DFT results

With r2SCAN meta-GGA, we obtain for Al (aluminum) a bulk elastic modulus of 93 GPa. Measurements on it find a bulk modulus of 75 GPa (adiabatic). With DFT (PBEsol), we obtain for MnCo (Pm-3m, #221) a bulk elastic modulus of 226 GPa. With PET-MAD-S 1.6 (machine-learned potential), we obtain for 2H-gallium antimonide a bulk elastic modulus of 49 GPa. As measured, GaSb (F-43m) has a bulk modulus of 56.5 GPa. With PBE+D3(BJ), we obtain for InAlAsBi (Pmm2, #25) (keeping the InAlAsSb lattice) a bulk elastic modulus of 60 GPa. With r2SCAN meta-GGA, we obtain for Cu (copper) a bulk elastic modulus of 163 GPa. As measured, Cu (Fm-3m) has a bulk modulus of 140 GPa (fcc). With DFT (PBE), we obtain for InPS4 (I-4, #82) a bulk elastic modulus of 16 GPa. Calculations on GdSc3O6 (Cm, #8) with MACE-MPA-0 (machine-learned potential) yield a bulk elastic modulus of 111 GPa. Calculations on ZrTiS4 (P-3m1) with DFT-LDA yield a bulk elastic modulus of 46 GPa. With PET-OMat-S (machine-learned potential), we obtain for MgNiF4 (Cmmm, #65) a bulk elastic modulus of 100 GPa. With PET-OMat-S (machine-learned potential), we obtain for Ti3WSi8 (Amm2, #38) a bulk elastic modulus of 140 GPa. With r2SCAN meta-GGA, we obtain for 2H delafossite copper aluminum oxide a bulk elastic modulus of 188 GPa. Measurements on CuAlO2 (R-3m) find a bulk modulus of 200 GPa (high-pressure X-ray diffraction). With Stillinger-Weber (force field), we obtain for Hg2Zn5STe6 (R3m, #160) a bulk elastic modulus of 52 GPa.